Calculated properties

Within TPSS, CuInSiTe4 (I-4) is found to have a volume of 31.9 Å³/atom.

KLiMgSe2 (I-4m2) was studied in SCAN0, where its volume equals 24.6 Å³/atom.

W5MoSi2 (P-4m2) was studied in r2SCAN, where its volume equals 14.8 Å³/atom.

Within LDA+U, NiRe2O8 (P-3m1) (+1% (0001) biaxial strain) is found to have a volume of 14.7 Å³/atom.

Nb2PtAl3 (P3m1) was studied in PBEsol, where its volume equals 16.2 Å³/atom.

Within r2SCAN, Ba4Ag2AsP (P2/m) is found to have a volume of 39.4 Å³/atom.

Ag5Al (P-62m) was studied in EAM (force field), where its volume equals 17.1 Å³/atom.

Within PBEsol, AlInSbBi (Pmm2) (-2.4% biaxial strain in the (010) plane) is found to have a volume of 32.3 Å³/atom.

Within r2SCAN+SOC, Sr2ZnCd3Ge2Si2 (C2) is found to have a volume of 22.3 Å³/atom.

LaMnSbO6 (P312) (-2% (10-10) biaxial strain) was studied in MACE-MPA-0 (machine-learned potential), where its volume equals 13.2 Å³/atom.

BeZnCd4Se6 (Cm) was studied in PBEsol, where its volume equals 24.8 Å³/atom.

CoCuAu8 (Cmmm) was studied in PBEsol (remark: not the ground state), where its volume equals 15.8 Å³/atom.

Mg2RuGa3 (R-3m) (-3% (0001) biaxial strain) was studied in MS-PBEl, where its volume equals 15.7 Å³/atom.

antiperovskite Ni3CuN was studied in r2SCAN, where its volume equals 10.1 Å³/atom.

BaPdGe3 (Fmm2) was studied in SCAN+rVV10, where its volume equals 21.2 Å³/atom.

LaScIn (P4/nmm) was studied in PBEsol, where its volume equals 28.7 Å³/atom.

Sb2Se3 (P-3m1) was studied in HSE06+D3(BJ), where its volume equals 25.9 Å³/atom. Experimentally, Sb2Se3 (Pnma) has a volume of 27.09 Å³/atom (diffraction).

Se5S3 (P1) (under 4 GPa pressure) was studied in HSE06+D3, where its volume equals 23.4 Å³/atom.

Tl2MnCl5Br (I4mm) was studied in MACE-MPA-0 (machine-learned potential), where its volume equals 28.2 Å³/atom.

Ag2ZnSn (I-4m2) was studied in r2SCAN, where its volume equals 18.5 Å³/atom.

Within r2SCAN, ScZrN (P-6m2) (+1.5% (11-20) biaxial strain) is found to have a volume of 16.3 Å³/atom.

Within PBEsol, NbCo (P2/m) is found to have a volume of 13.6 Å³/atom.

Within PBEsol, MoZrTa2Si2 (Fmm2) is found to have a volume of 16.1 Å³/atom.

TaNbCN (P-6m2) was studied in r2SCAN, where its volume equals 11.2 Å³/atom.

Within LDA, GaAl2As3 (I-4m2) (-1.2% (110) biaxial strain) is found to have a volume of 22.1 Å³/atom.

Within PET-OMat-S (machine-learned potential), InZr4Cu (P4/mmm) is found to have a volume of 21.2 Å³/atom.

Within PBEsol, HfZr4MoN6 (P3m1) is found to have a volume of 11.4 Å³/atom.

Within rVV10, Mo3S5Te (P31m) is found to have a volume of 20.5 Å³/atom.

Within LDA, Ti2ZnNi3Al2 (P-4m2) is found to have a volume of 12.5 Å³/atom.

K3GeSe3 (C2/m) (-2.4% biaxial strain in the (010) plane) was studied in LDA, where its volume equals 28.2 Å³/atom.

Within r2SCAN, InAl4P4Sb (R3m) is found to have a volume of 23.2 Å³/atom.

Within PET-OMat-S (machine-learned potential), Nb3AlC2 (P6_3/mmc) is found to have a volume of 13.7 Å³/atom.